First-principles data

Compound; Symmetry; System; Method; Remark; Volume [Å³/atom]; experimental value
Ba2PCl; R-3m; -; GGA-PBEsol; -; 33.9; volume 35.15 Å³/atom (diffraction)
NiSi3P4; I-42m; -; LDA; -; 16.8; volume 17.22 Å³/atom (diffraction)
cubic Rb2S; -; at 2 GPa; revPBE+D3(BJ); -; 35.7; Rb2S (Fm-3m) at ambient pressure: volume 37.31 Å³/atom (diffraction)
antifluorite Na2S; Fm-3m; at 8 GPa; PET-MAD-S 1.6 (machine-learned potential); -; 19.1; Na2S (Fm-3m) at ambient pressure: volume 23.39 Å³/atom (diffraction)
rutile ZnF2; -; -; GGA-PBEsol; doubtful; 11.7; volume 11.56 Å³/atom (diffraction)
CaCo2Ge2; I4/mmm; -; PET-OMAD-S (machine-learned potential); -; 15.6; -
hawleyite (CdS); -; at 6 GPa; GGA-PBE; -; 23.9; CdS (F-43m) at ambient pressure: volume 24.81 Å³/atom (diffraction)
HfSiC2; R3m; +2.4% biaxial strain in the (0001) plane; r²SCAN; -; 13.6; -
fluorite-type LuH2; Fm-3m; -; PET-OMat-S (machine-learned potential); -; 10.5; volume 10.62 Å³/atom (diffraction)
rock salt HfN; -; -; r²SCAN; -; 11.6; volume 11.53 Å³/atom (diffraction)
ZnSe; P63/mmc; -; LDA; -; 17.8; ZnSe (F-43m): volume 22.55 Å³/atom (diffraction)
Ga3BP4; P-43m; -; PET-OMat-S (machine-learned potential); -; 18.2; -
rock-salt CsF; Fm-3m; at 4 GPa; PET-MAD-S 1.6+D3(BJ) (machine-learned potential); -; 23.8; CsF (Fm-3m) at ambient pressure: volume 27.11 Å³/atom (diffraction)
B20 CoSi; P213; at 3 GPa; PET-OMAD-S (machine-learned potential); -; 10.4; -
α-CaF2; -; -; LDA; -; 12.5; volume 13.59 Å³/atom (diffraction)
Zr2TaNbN4; P-6m2; -; GGA-PBEsol; -; 11.0; -
zinc blende GaAs; F-43m; -2% biaxial strain in the (001) plane; Tersoff (force field); -; 22.0; unstrained GaAs (F-43m): volume 22.59 Å³/atom (diffraction)
ordered Sc0.5Al0.5N; C2/m; -; PET-OMAD-S (machine-learned potential); -; 11.4; -
MgGeO2; R-3m; -; r²SCAN; -; 11.3; -
tetragonal rutile SnO2; -; -2% biaxial strain in the (001) plane; AM05+SOC; -; 11.9; unstrained SnO2 (P42/mnm): volume 11.91 Å³/atom (diffraction)
alpha-ThSi2-type CaSi2; -; -; GGA-PBEsol; -; 20.0; CaSi2 (P-3m1): volume 22.25 Å³/atom (diffraction)
KF; Fm-3m; -; GGA-PBE; -; 19.9; volume 19.11 Å³/atom (diffraction)
rock salt NbC; -; -0.8% biaxial strain in the (001) plane; MEAM (force field); -; 11.7; unstrained NbC (Fm-3m): volume 11.16 Å³/atom (diffraction)
ordered TaGe0.5Si1.5; P4mm; -; GGA-PBE; -; 15.2; -